DFT results

PBEsol run on La-Y-Pt-Pd compound LaYPtPd in Amm2 finished: ΔHf = -0.99 eV/atom
CAM-B3LYP run on AgBiF4 in I41/amd finished: computed electronic band gap = 8.02 eV
r2SCANh run on Sr2ZrTiO6 in Pm finished: computed electronic band gap = 5.13 eV
PBEsol run on magnesium bismuth nitride (Mg₆Bi₂N) in Fm3̄m finished: electronic density of states near the Fermi level (within about 0.2 eV) = 0.323 states/eV per atom
PBEsol run on Ni-Pt-Zn compound NiPt₂Zn in P4/mmm finished: stiffness matrix element C12 = 191.1 GPa, stiffness matrix element C13 = 191.2 GPa, stiffness matrix element C33 = 252.8 GPa, stiffness matrix element C44 = 104.6 GPa, largest local magnetic moment (spin contribution) = 0.237 μ_B, ν (Hill average) = 0.343
r2SCAN+SOC run on AuAgIn2 in Pm finished: electronic density of states near the Fermi level (within about 0.2 eV) = 0.285 states/eV per atom, mean Fermi speed = 11.11 10⁵ m/s
r2SCAN run on wurtzite boron monoarsenide in P6₃mc, -0.5% (101̄0) biaxial strain finished: lowest Γ-point phonon frequency excluding acoustic modes (imaginary reported as negative) = 138.2 1/cm, κl,avg (300 K) = 1076 W/m-K, κph(300 K) perpendicular to the c axis = 1160 W/m-K, κph ∥ c at 300 K = 908.9 W/m-K, isotropic average of the lattice thermal conductivity tensor at 300 K in the absence of isotopic disorder = 1241 W/m-K; vs observed: unstrained BAs (F-43m): thermal conductivity = 2400 W/(m K) (295 K, nanosecond TDTR with no transducer); unstrained BAs (zincblende, F-43m): thermal conductivity = 1260 W/(m K) (single crystal, 298 K, isotopically pure 10B, highest of many spots, time-domain thermoreflectance), thermal conductivity = 1300 W/(m K) (single crystal, 298 K, nearly defect-free)
r2SCAN run on Ca-Mg-Ga compound CaMgGa₃ in I4̄m2 finished: phonon-induced electrical resistivity parallel to the basal plane at 300 K = 11.98 uOhm cm, e-ph resistivity at 300 K (I ∥ c) = 23.37 uOhm cm, EPC constant λ = 0.286, mean free path le of conduction electrons at 300 K = 15.29 nm
GW (G₀W₀@HSE06) run on RuAl2 in Fddd, -1.5% uniaxial strain along [010] finished: computed electronic band gap = 1.09 eV; vs observed: unstrained RuAl2 (Fddd): band gap = 0.3 eV (polycrystal, 95% dense, Arrhenius fit of resistivity above 500 K)
HSE06 run on γ-molybdenum monocarbide (remark: without LO-TO splitting) finished: highest optical phonon frequency at Γ = 627 1/cm
r2SCAN run on infinite-layer CuCaO₂, -1.6% (110) biaxial strain finished: computed electronic band gap = 0.00 eV; vs observed: unstrained CuCaO2 (P4/mmm): band gap = 1.5 eV
r2SCAN+rVV10 run on SnPtSeS₂ in C2/m (remark: doubtful) finished: average electron effective mass = 0.36 m0
PBEsol run on InCa₂SbO₆ in C2/m finished: cell volume per atom = 12.6 Å3/atom
PBEsol run on ordered In₀.₂₅Al₀.₇₅Sb in Cm finished: ΔHf = -0.10 eV/atom
HSE06 run on ordered Mo₀.₂₅W₀.₇₅Se₃ in R3̄ finished: ΔH_mix relative to WSe₃ (Im3̄) and MoSe₃ (Im3̄) = 1.251 meV/atom
HSE12s run on MnSrBaTeO₆ in F4̄3m (remark: not the ground state) finished: vt (polycrystal) = 3.408 km s⁻¹, Debye temperature (elastic) = 476.8 K
AM05 run on Sc2Ir in I4/mmm finished: computed electronic band gap = 0.00 eV
LDA run on CaMg2Sb2 in P-3m1, at 8 GPa finished: computed smallest direct gap = 1.488 eV
HSE06 run on Rh3Hg2Sb in P-3m1 finished: computed electronic band gap = 0.00 eV
HSE06 run on B₂Al₃N₃P₂ in R3m finished: electronic density of states near the Fermi level (within about 0.2 eV) = 0.080 states/eV per atom
vdW-DF3-opt2 run on CsIF₆ (cesium hexafluoroiodate(V)) in R3̄, -2% (101̄0) biaxial strain finished: cell volume per atom = 17.8 Å3/atom
PBEsol run on cesium indium oxide (CsInO₂) in R3̄m finished: ΔHf = -1.50 eV/atom
HSE06 run on Ga4As2BiP in I-4, +1.6% biaxial strain in the (110) plane finished: computed smallest direct gap = 0.410 eV
PET-MAD-S 1.6 (machine-learned potential) run on Ga₃B₂NAs₄ in R3m finished: lowest Γ-point phonon frequency excluding acoustic modes (imaginary reported as negative) = 58.31 1/cm
TM run on Ag2FeSnS4 in Fmm2 (remark: doubtful: it includes the strain energy of another functional's geometry) finished: ΔHf = -0.22 eV/atom; vs observed: Ag2FeSnS4 (I-42m): formation enthalpy = -330.2 kJ/mol (298 K, solid-state EMF)
vdW-DF-C09 run on hafnium cobalt nickel silicide (HfCoNiSi₂) in I4̄m2 finished: net magnetization = 0.00 μB/atom
HSE06 run on Cs3Bi2Br9 in P-3m1, -1.5% biaxial strain in the (0001) plane finished: a-axis lattice constant = 8.028 Å, lattice constant c = 10.14 Å, density = 4.506 g/cm^3, mean nearest-neighbour distance = 3.061 Å, shortest Br–neighbor distance in the first coordination shell = 2.729 Å, largest Br–ligand distance in the first coordination shell = 2.992 Å; vs observed: unstrained Cs3Bi2Br9 (P-3m1): a = 7.972, c = 9.867 Å (diffraction), density = 4.65 g/cm³
r2SCAN run on L12 Zn₃Nb in Pm3̄m finished: EPC constant λ = 0.187, mean free path le of conduction electrons at 300 K = 13.80 nm
TASK run on yttrium scandium indium nitride (YScIn₂N₄) in R3̄m finished: computed smallest direct gap = 3.082 eV
r2SCAN+SOC run on niobium chromium carbide (NbCr₃C₄) in Pm3̄m (remark: doubtful: the cell and its end members may not have kept one structure) finished: ΔH_mix relative to NbC (Fm3̄m) and CrC (Fm3̄m) = 54.39 meV/atom
PET-MAD-S 1.6 (machine-learned potential) run on InGa2AsP2 in I-4m2 finished: lowest Γ-point phonon frequency excluding acoustic modes (imaginary reported as negative) = 73.96 1/cm, κl,avg (300 K) = 30.00 W/m-K, κph(300 K) perpendicular to the c axis = 32.65 W/m-K, isotropic average of the lattice thermal conductivity tensor at 300 K in the absence of isotopic disorder = 30.57 W/m-K
LDA run on SrFeCoSi2 in I-4m2, +2.25% biaxial strain in the (001) plane, other dimensions held finished: computed electronic band gap = 0.00 eV